Simulation summary

DFT (LDA) gives RbNa4CuO2Se in P4/mmm, tetragonal a hole mass (harmonic mean over directions) of 0.720 m_e.
DFT-PBEsol predicts that BaLaZn2Ga2 intermetallic in P-3m1, trigonal has an elastic constant C33 of 64.77 GPa, an elastic constant C44 of 19.80 GPa, a Drude plasma energy (mean over directions) of 2.990 eV, a Drude plasma energy (in the basal plane) of 3.445 eV, a Drude plasma energy (along c) of 1.754 eV and a resistivity times mean free path, ρλ (mean over directions) of 27.41 10⁻¹⁶ Ω m².
HSE12s gives GaMoO4F in P4/nmm a computed smallest direct gap of 5.098 eV, a hole mass (harmonic mean over directions) of 2.267 m_e, a shear modulus (Hill average) of 51.37 GPa, a Young's modulus (Hill average) of 132.9 GPa, an elastic constant C11 of 246.8 GPa and an elastic constant C12 of 84.84 GPa.
DFT-HSE06 predicts that BaMgAl intermetallic in I4/mmm, tetragonal (remark: without LO-TO splitting) has a highest zone-center phonon frequency of 285 cm-1.
DFT-r2SCAN predicts that Ti2Ge in I4/mmm has a resistivity times mean free path, ρλ (along c) of 13.50 10⁻¹⁶ Ω m² and an energy relative to the P-62m structure of 41.56 meV/atom.
DFT-PBEsol gives MgTaPt6 intermetallic in Cmmm, orthorhombic a density of states within about 0.4 eV of the Fermi level of 0.845 states/eV per atom, a shear modulus (Hill average) of 99.11 GPa, a Young's modulus (Hill average) of 262.2 GPa, a highest zone-centre vibration of the computed cell of 282.1 cm⁻¹, an energy of mixing from TaPt3 and MgPt3 in the I4/mmm structure of -1.372 meV/atom and a Poisson's ratio (Hill average) of 0.323.
rev-vdW-DF2 gives the magnesium lead sulfide Mg2Pb3S5 in R-3m, rhombohedral ([1-100] axis strained uniaxially by -2%) (remark: doubtful: the gap is so narrow that the bands may be crossed or inverted) a computed smallest direct gap of 0.957 eV.
MS0 gives ordered InSb0.75As0.25 in P3m1, trigonal a formation energy of -0.14 eV/atom.
EAM (force field) predicts that Ti3Mo2 intermetallic in R-3m, rhombohedral (+1% (0001) biaxial strain) has an energy relative to the unstrained cell of 3.182 meV/atom and a mean in-plane stress, positive in tension of 3.023 GPa.
DFT-PBEsol predicts that Zn3SSe2 in P3m1 has a formation energy of -0.71 eV/atom.
GAM predicts that Cd2HgMg2S5 in R3m has a computed smallest direct gap of 1.254 eV.
DFT-HSE06 gives InGa3As4 in Pmm2 (-1% biaxial strain in the (010) plane) a computed band gap of 0.94 eV. Experimentally, In0.25Ga0.75As (alloy, F-43m) has a band gap of 1.18 eV (film, strained on GaAs, optical measurement).
DFT-PBEsol gives CsRb2NbSe3Te in Cm a bulk modulus of 13 GPa.
DFT-PBEsol gives BaSrYAsO6 in F-43m, cubic a bulk modulus of 153 GPa.
r²SCANh gives the sodium sulfide NaS in P-1, triclinic a computed smallest direct gap of 2.834 eV.
vdW-DF-cx gives InAl5As3P3 in P3m1, trigonal a volume of 22.6 Å³/atom.
r²SCAN+rVV10 predicts that the chromium aluminum sulfide CrAlS3 in Cmc2_1, orthorhombic (in the unit cell of CrAlSe3) has a computed band gap of 1.26 eV.
DFT-r2SCAN predicts that the scandium yttrium nitride Sc5YN6 in P2/m, monoclinic has a transverse speed of sound in a polycrystal of 5.836 km/s and an elastic Debye temperature of 836.9 K.
PET-OMAD-S (machine-learned potential) predicts that the yttrium silver arsenide YAgAs in P6_3/mmc, hexagonal has a lowest optical phonon at the zone centre (negative if imaginary) of 64.73 cm⁻¹.
DFT-r2SCAN predicts that the magnesium cadmium mercury sulfide MgCd3HgS5 in R3m, rhombohedral has a volume of 25.0 Å³/atom.
DFT-HSE06 gives InGe in Fd-3m (remark: doubtful: it includes the strain energy of another functional's geometry) a formation energy of 0.31 eV/atom.
HISS gives SiC in P3m1, trigonal ([11-20] axis strained uniaxially by +1.5%) a volume of 10.2 Å³/atom. In the lab, unstrained SiC (27-layer polytype, R3m) shows a volume of 10.34 Å³/atom (diffraction).
PET-OMat-S (machine-learned potential) gives the tantalum tungsten zirconium carbide TaWZr2C4 in Pmm2, orthorhombic (remark: without LO-TO splitting) a highest zone-center phonon frequency of 642 cm-1.
r²SCAN+SOC gives the zirconium tungsten silicide ZrWSi in Fmmm, orthorhombic a formation energy of -0.44 eV/atom.